Simulation summary

Q: What does TPSS give for Co$_{3}$NiSi$_{8}$ (Pmmm, #47) (+4.5% uniaxial strain along [100])?
A: The DOS within ~0.4 eV of E$_{F}$ is 0.282 states/eV per atom.

Task: estimate the DFT (LDA) result for MnAuSb (P4/nmm, #129).
Answer: DOS within ~0.4 eV of E$_{F}$ 0.615 states/eV per atom and highest spin moment of any atom 2.783 Bohr magnetons
When MnAuSb (F-43m) is measured, the ordered moment is 4.2 μB (for Mn).

Task: estimate the DFT-PBEsol result for Ag$_{3}$CdNiSe$_{4}$ (P-43m, #215) (spins ferromagnetic).
Answer: DOS within ~0.4 eV of E$_{F}$ 0.737 states/eV per atom, DOS spin polarization near E$_{F}$ -12.91 % and highest spin moment of any atom 0.603 Bohr magnetons

Q: What does DFT-PBEsol give for LiCuMn$_{4}$S$_{8}$ (F-43m, #216) (on the lattice of LiCuTi4S8) (remark: doubtful)?
A: The DOS within ~0.4 eV of E$_{F}$ is 0.518 states/eV per atom and the DOS spin polarization near E$_{F}$ is -59.70 %.

Task: estimate the DFT (LDA) result for Si6C5Ge (Cm) (+1.6% uniaxial strain along [001], other dimensions held).
Answer: DOS within ~0.4 eV of E$_{F}$ 0.086 states/eV per atom

Task: estimate the DFT-r2SCAN result for Pd$_{3}$P (Pnma, #62) (-1.6% uniaxial strain along [010]).
Answer: DOS within ~0.4 eV of E$_{F}$ 0.358 states/eV per atom, strain energy 1.640 meV atom⁻¹ and σ$_{uniaxial}$ (tensile > 0) -1.969 GPa

Task: estimate the DFT (LDA) result for SrLi$_{9}$Co$_{2}$ (P6/mmm, #191).
Answer: DOS within ~0.4 eV of E$_{F}$ 0.821 states/eV per atom, DOS spin polarization near E$_{F}$ -43.53 % and highest spin moment of any atom 1.138 Bohr magnetons

Q: What does DFT-PBE give for SnRuSr2O6 (I4/m) (remark: not the ground state)?
A: The DOS within ~0.4 eV of E$_{F}$ is 0.332 states/eV per atom, the DOS spin polarization near E$_{F}$ is -85.85 % and the highest spin moment of any atom is 1.412 Bohr magnetons.